Computed values

Crystal; Symmetry; Case; experiment; Method; Remark; Result
Sc5SbSe5; -; (100)-oriented film, about 12 Å thick (on the ordered crystal's own axes), with Bi for the outermost Sc; -; DFT-LDA; -; E_vac − E_VBM 4.29 eV
monoclinic MnLiF4; #14; (010) surface, 7.0 Å film; -; HSEsol; -; total magnetic moment per atom 0.67 Bohr magnetons per atom
monoclinic ordered Hf2.5Ti1.5Mo3; #6; -; -; HSE06 hybrid DFT; doubtful: it includes the strain energy of another functional's geometry; Ti4Mo3–Hf4Mo3 mixing energy (R-3m endmembers as reference) 11.44 meV per atom
orthorhombic Mo2TiWSe8; #44; neutral antisite Mo on the Se sublattice (site 1 of 4), 24-atom cell, from the pure elements; -; rVV10; doubtful: the cells may differ in a second way, such as a distortion that only some of them made, so their differences needn't come from the stated change; formation energy 3.58 eV
orthorhombic CuPSe; #62; -; -; r2SCAN-L; doubtful: it includes the strain energy of another functional's geometry; ΔHf -0.15 eV/atom
tetragonal chromium monoboride; -; -; CrB (Cmcm): volume 8.50 Å³/atom (diffraction); BEEF-vdW; -; volume per atom 8.3 Å^3/atom
CsKMgPb; Pm; Ga substituting for Pb, 1 in 12; -; DFT (PBEsol); -; average DOS within approximately ±0.4 eV of the Fermi level 0.509 states/eV per atom
Zn9Hf2Sc; -; (100)-oriented film, about 8 Å thick (on the ordered crystal's own axes), with Ag for the outermost Zn; -; DFT (PBEsol); -; "avg. NN distance rNN 2.593 Å; vertical distance between the top and bottom atoms 7.224 Å; nearest-neighbour separation between a substitutional atom and the host film 2.457 Å"
orthorhombic CrPdNa2F7; #74; -; -; PET-OMat-S (machine-learned potential); -; volume per atom 14.0 Å^3/atom
tetragonal ScGdGe; #139; (100) surface, 4.2 Å film; -; r2SCAN meta-GGA; -; work function Φ 3.20 eV
orthorhombic Cu6Ag; #71; (010) surface, 7.0 Å film; -; HSE06 hybrid DFT; -; calculated E_gap 0.00 eV
Cu2Te; Cmcm; sheet, 2 layers; -; vdW-DF3-opt1; doubtful: the k-mesh, or the interpolation on it, may be too coarse; average DOS within approximately ±0.2 eV of the Fermi level 0.583 states/eV per atom
monoclinic ordered Si0.75Ge0.25S; #8; -; -; PBEsol+D3(BJ); doubtful: it includes the strain energy of another functional's geometry; ΔHf -0.45 eV/atom
monoclinic Zn2AuPd8; #12; (100) surface, 13.1 Å film; -; mBEEF; -; calculated E_gap 0.00 eV
rhombohedral WNbTa2C4; #160; (11-20) surface, 6.2 Å film; -; DFT (PBEsol); -; work function Φ 4.33 eV
monoclinic ordered AlAs0.375Sb0.625; #6; P at the Sb position (site 2 of 4), 1 in 20; -; N12-SX; -; "calculated width of the largest electronic gap close to EF 1.462 eV; calculated ε(lowest unoccupied) − ε(highest occupied) 1.462 eV"
monoclinic ordered SrYAuSe0.5S2.5; #6; -; -; PET-OMAD-S (machine-learned potential); -; bulk modulus K 55 GPa
trigonal InAg4Au; #156; (11-20) surface, 5.9 Å film; -; HSE06 hybrid DFT; doubtful: it includes the strain energy of another functional's geometry; surface formation energy 0.72 J m-2
NiCoFe3; -; (11-20)-oriented film, about 7 Å thick; -; r2SCAN meta-GGA; not the ground state; total magnetic moment per atom 2.26 Bohr magnetons per atom
rhombohedral HgCaBr2; #166; (11-20) surface, 4.1 Å film; -; DFT (PBEsol); -; electron affinity 2.61 eV
LaAg5; P6/mmm; -; -; r2SCAN meta-GGA; -; "lattice parameter along the a axis 5.602 Å; c-axis length 4.690 Å"
Ti4SiC2S; P-6m2; B substituting for C, 1 in 8; -; OFR2; doubtful: it includes the strain energy of another functional's geometry; substitution energy E_sub 1.00 eV
cubic copper aluminate; #227; -; -; TASK; -; total magnetic moment per atom 0.14 Bohr magnetons per atom
orthorhombic Pt5PdNb4; #65; -; -; r2SCAN meta-GGA; -; "crystallographic density Dx 15.08 g/cm³; avg. NN distance rNN 2.790 Å; lattice parameter along the a axis 3.975 Å; b lattice parameter 20.26 Å; c-axis length 3.976 Å; mean bond length at the Pt site for 12-fold coordination 2.837 Å"
orthorhombic Ga3NiPt4La2; #21; -; -; HSE12; -; average DOS within approximately ±0.4 eV of the Fermi level 0.370 states/eV per atom
tetragonal Zn4Pt2La; #136; (100) surface, 11.3 Å film; -; r2SCAN meta-GGA; -; work function Φ 4.09 eV
orthorhombic cadmium telluride; #61; (010) surface, 13.8 Å film; bulk CdTe (F-43m): band gap 1.5 eV (bulk); HSE06 hybrid DFT; -; calculated minimum vertical band gap 2.180 eV
monoclinic Al5Sb3Te3; #6; P at the Te position (2-fold site), 1 in 9; -; r2SCAN meta-GGA; -; "M_tot per cell 1 Bohr magnetons; largest on-site spin moment 0.421 Bohr magnetons"
InSbS; C2/m; sheet, 1 layer; -; mTASK; -; electron affinity 2.57 eV
Co4Pt3Pd; P4/mmm; Ga substituting for Co (next to 4 Co, 4 Pd and 4 Pt), 25% Ga; -; DFT-LDA; -; "average DOS within approximately ±0.4 eV of the Fermi level 1.088 states/eV per atom; spin polarization near EF -57.45 %; M_tot per cell 6.432 Bohr magnetons; largest on-site spin moment 1.795 Bohr magnetons"
monoclinic ordered Mg0.5Zn0.5S0.5Se0.5; #6; -; -; HSEsol; -; calculated E_gap 3.03 eV
rhombohedral SnSrNa2I6; #146; Li at the Na position (site 2 of 2), 1 in 6; -; r2SCAN meta-GGA; -; "calculated width of the largest electronic gap close to EF 3.290 eV; calculated ε(lowest unoccupied) − ε(highest occupied) 3.290 eV"